Calculated properties

PET-OMat-S (machine-learned potential) run on ScAgNiGa (P63mc) finished: elastic constant C44 = 38.32 GPa, Poisson's ratio (Hill average) = 0.334, longitudinal speed of sound in a polycrystal = 4.727 km/s, transverse speed of sound in a polycrystal = 2.361 km/s, elastic Debye temperature = 308.4 K
GGA-PBEsol run on Na2AuGaF6 (C2/m, No. 12) finished: mean distance from the Na site to its 4 nearest neighbours = 2.289 Å
MVS run on CsClF6 (R-3, No. 148) finished: median energy of the optical transitions = 8.172 eV
PET-OMat-S (machine-learned potential) run on HfSiSe (hafnium silicon selenide) (P4/nmm, No. 129), +1% equibiaxial strain in (100) finished: volume = 18.7 Å³/atom [measured: unstrained HfSiSe (P4/nmm): volume = 18.27 Å³/atom (diffraction)]
SevenNet-l3i5 (machine-learned potential) run on ScBiIn2O6 (P-6m2, No. 187) finished: elastic constant C44 = 56.45 GPa, Poisson's ratio (Hill average) = 0.356, longitudinal speed of sound in a polycrystal = 5.420 km/s, transverse speed of sound in a polycrystal = 2.561 km/s, elastic Debye temperature = 351.9 K
PET-MAD-S 1.6 (machine-learned potential) run on Cd6Si2NF (Fm-3m, No. 225) (remark: doubtful: the cell is unstable against strain in DFT) finished: elastic constant C11 = 99.66 GPa, elastic constant C12 = 50.16 GPa, elastic constant C44 = -11.24 GPa
GGA-PBEsol run on K2NiPbO4 (P2/m, No. 10), AFM stacking of FM (001) layers finished: largest spin moment on one atom = 1.546 μB, energy relative to the ferromagnetic start = -1.26 meV per Ni atom
HSE run on Ru3Co3Ni2 (Immm, No. 71), in the Fe3Co3Ni2 lattice finished: calculated band gap = 0.00 eV
vdW-DF3-opt1 run on CaPdCu (Imma, No. 74) finished: density of states within about 0.2 eV of the Fermi level = 0.297 states/eV per atom
r²SCAN run on BeZn3Se4 (P-43m), -1.5% uniaxial strain along [001] finished: volume = 21.2 Å³/atom
GGA-PBEsol run on NbZr2C2 (Immm, No. 71) finished: density of states within about 0.2 eV of the Fermi level = 0.500 states/eV per atom, shear modulus (Hill average) = 105.4 GPa, Young's modulus (Hill average) = 266.4 GPa, Poisson's ratio (Hill average) = 0.264, longitudinal speed of sound in a polycrystal = 6.888 km/s, transverse speed of sound in a polycrystal = 3.899 km/s
r2SCAN+rVV10 run on Cr3MnSe8 (R-3m, No. 166), -4.5% (0001) biaxial strain, out-of-plane dimension fixed finished: magnetic moment = 0.81 μB/atom